Task: estimate the PBEsol result for Cd4SSe2Te (I-4, tetragonal).
Answer: ρ 5.567 g/cm3, mean nearest-neighbour distance 2.598 Å, lattice parameter a 6.122 Å, lattice parameter c 12.21 Å and mean Cd–neighbor distance (4 nearest neighbors) 2.651 Å

Task: estimate the PBEsol result for KInTe2 (I4/mcm, tetragonal).
Answer: ρ 5.108 g/cm3, mean nearest-neighbour distance 3.026 Å, lattice parameter a 8.554 Å, lattice parameter c 7.271 Å and average distance from the K site to its 10 nearest neighbors 3.633 Å
In experiments on it, a = 8.598, c = 7.312 Å (296 K, diffraction).

Task: estimate the r2SCAN+D3(BJ) result for SrSn2N2 (R-3m).
Answer: ρ 6.073 g/cm3, mean nearest-neighbour distance 2.382 Å, lattice parameter a 3.439 Å, lattice parameter c 28.28 Å and average distance from the Sr site to its 6 nearest neighbors 2.606 Å

Q: What does r²SCAN give for YCu2Zn3 (P6/mmm, hexagonal)?
A: The ρ is 7.293 g/cm3, the mean nearest-neighbour distance is 2.609 Å, the lattice parameter a is 5.125 Å, the lattice parameter c is 4.126 Å and the average distance from the Cu site to its 6 nearest neighbors is 2.539 Å.